Computed values

the rubidium silver fluoride RbAg3F6 [Cmmm, orthorhombic] (on the lattice of KAg3F6) was studied in r²SCAN, where its average nearest-neighbour interatomic distance equals 2.166 Å and its mean distance between the rubidium site and the 8 closest atoms equals 2.816 Å.
Within EV93, NbMo3Co3 intermetallic [P-6m2, hexagonal] is found to have a near-Fermi-level density of states (DOS, window half-width ≈ 0.2 eV) of 1.004 states/eV per atom.
Within MVS, the copper oxide CuO [P3_221, trigonal] is found to have a near-Fermi-level density of states (DOS, window half-width ≈ 0.4 eV) of 0.713 states/eV per atom.
TaAlRu intermetallic [Pmma, orthorhombic] was studied in r²SCAN, where its density ρ equals 11.07 g/cc, its average nearest-neighbour interatomic distance equals 2.669 Å, its lattice parameter a equals 12.20 Å, its b lattice parameter equals 3.941 Å, its lattice constant c equals 7.716 Å and its mean distance between the tantalum site and the 12 closest atoms equals 2.812 Å.
Within PBEsol+SOC, the cesium chromium oxide CsCrO2 [Fd-3m, cubic] is found to have a near-Fermi-level density of states (DOS, window half-width ≈ 0.2 eV) of 0.477 states/eV per atom, a highest spin magnetic moment among all atomic sites of 2.725 μB and a max. abs. orbital moment on a single atom of 0.032 μB.
Sb4TeSe3Cl4 [P3m1] (on the lattice of Sb4TeSe3Br4) was studied in TPSSh, where its calculated energy band gap equals 1.76 eV.
the strontium zirconium lead oxide Sr2ZrPbO6 [I4/m, tetragonal] was studied in GGA-PBEsol, where its electron effective mass equals 0.39 m_0.
Zn7S2Se2Te3 [R3m, rhombohedral] was studied in HSE, where its calculated minimum direct band gap equals 1.319 eV.
Within rVV10, Cu3AsTe4 [I-42m, tetragonal] is found to have a near-Fermi-level density of states (DOS, window half-width ≈ 0.2 eV) of 0.390 states/eV per atom.
the titanium thallium nitride Ti2TlN [R3m, rhombohedral] was studied in MACE-MPA-0 (machine-learned potential), where its V/N equals 14.9 Å³/atom.
the titanium tin niobium selenide TiSn2NbSe8 [P3m1, trigonal] (-3% biaxial strain in the (0001) plane, other dimensions held) was studied in r2SCAN+D3(BJ), where its average nearest-neighbour interatomic distance equals 2.612 Å, its shortest bond length from Se to its first coordination sphere equals 2.551 Å and its longest Se–neighbour distance in the first coordination sphere equals 2.644 Å.
Zn4Hg6Se2TeS7 [Pm, monoclinic] was studied in PET-OMat-S (machine-learned potential), where its V/N equals 25.7 Å³/atom.
the thallium manganese tin telluride Tl2MnSnTe4 [I-42m, tetragonal] was studied in HSE, where its bulk modulus equals 21 GPa.
Within DFT-LDA, C6Al2Cl10N2S4 [P-1] is found to have a V/N of 20.0 Å³/atom. Measurements on C6Al2Cl10N2S4 (P-1) find a volume of 22.63 Å³/atom (293 K, diffraction).
EuNiGa6 intermetallic [P4/mmm, tetragonal] was studied in r²SCAN, where its formation enthalpy equals -0.46 eV/atom.
AlIn4N3Sb2 [Imm2, orthorhombic] was studied in MACE-MPA-0 (machine-learned potential) (remark: without LO-TO splitting), where its top zone-centre optical mode equals 551 1/cm.
Within vdW-DF2, ZnHg2STe2 [I-4m2, tetragonal] (remark: without LO-TO splitting) is found to have a top zone-centre optical mode of 225 1/cm.
Within RPA@r2SCAN, SrGeH6 [R-3m, rhombohedral] is found to have a formation enthalpy of -0.04 eV/atom.
Within r²SCAN, ScTaAu8 intermetallic [P4/m, tetragonal] is found to have a formation enthalpy of -0.31 eV/atom.
Ga2Al2P3Sb [Cm] was studied in GFN1-xTB (tight binding), where its bulk modulus equals 69 GPa.
Within DFT-LDA, the lead calcium zinc sulfide PbCaZnS3 [Cmcm, orthorhombic] (remark: doubtful: it includes the strain energy of another functional's geometry) is found to have a formation enthalpy of -1.17 eV/atom.
Within SevenNet-0 (machine-learned potential), inverse Heusler CoMn2Ge [F-43m, cubic] (-2.25% biaxial strain in the (001) plane) is found to have a strain energy of 1.323 meV per atom and a mean in-plane normal stress in the tension-positive convention of -0.818 GPa.
CoPt7 intermetallic [Fm-3m, cubic] (+2% biaxial strain in the (001) plane) was studied in GGA-PBEsol (remark: doubtful), where its net spin moment equals 0.48 μ_B/atom.
Hf2MoWO10 [Pm] (+1% biaxial strain in the (001) plane, other dimensions held) was studied in HSE06@PBE, where its calculated minimum direct band gap equals 2.816 eV.